DFT results

compound; symmetry; system; method; remark; result; experiment
ordered PbGe0.75Sn0.25; No. 38; at 1 GPa; DFT-LDA; -; DOS near E_F (about ±0.2 eV) 0.195 states/eV per atom; -
ordered Hf0.75Ti0.25S2; -; atomically thin sheet, -1.5% biaxial strain in its plane; HSE; -; electron affinity χ 5.31 eV; -
C6H3Br3; No. 15; -; rVV10; -; atomic volume 15.8 A^3/atom; -
TiNbN2; No. 123; +1.6% biaxial strain in the (001) plane, other dimensions held; vdW-DF-cx; -; "DOS near E_F (about ±0.2 eV) 0.495 states/eV per atom; average band velocity magnitude at E_F 7.455 10⁵ m/s; mean biaxial stress (tension positive) 11.53 GPa"; -
Cs2NiBrCl5; No. 107; +2.4% biaxial strain in the (001) plane; HSE; -; "calculated direct gap E_g,dir 1.831 eV; elastic strain energy 1.604 meV/atom; mean biaxial stress (tension positive) 0.373 GPa"; -
La3GdIn4; No. 123; -; PET-OMat-S (machine-learned potential); -; "elastic modulus C44 35.91 GPa; Hill-averaged Poisson ratio 0.358"; -
Cu3SbSe4; Fmm2; -; r²SCAN; -; atomic volume 22.6 A^3/atom; Cu3SbSe4 (I-42m): volume = 22.59 Å³/atom (diffraction)
Cd2Hg4S5Se; No. 156; -; Stillinger-Weber (force field); without LO-TO splitting; ω_max(Γ) 368 cm⁻¹; -